First-principles data

Calculations on K3ZnH5 in I4/mcm with HSE06 yield a calculated min. direct gap of 4.85 eV.

Calculations on Al5As3Se3 in Cm with HSE06 yield a calculated min. direct gap of 2.16 eV and a calculated band gap including spin-orbit coupling of 2.13 eV.

With HSE06, we obtain for 2H-WS2 in P63/mmc a calculated min. direct gap of 2.28 eV and a calculated band gap including spin-orbit coupling of 1.47 eV. When WS2 (P63/mmc) is measured, the smallest direct gap is 1.97 eV (roughly, as the A exciton's energy, at an unstated temperature, by spectroscopic ellipsometry, on exfoliated multilayer flakes) and the band gap is 1.35 eV (2H, single crystal, 300 K, indirect, optical absorption).

With HSE06, we obtain for rock-salt scandium nitride a calculated min. direct gap of 2.00 eV and a density of 4.33 g cm⁻³. In the lab, ScN (Fm-3m) shows a smallest direct gap of 2.1 eV (rock-salt) and a density of 4.21 g/cm³ (B1).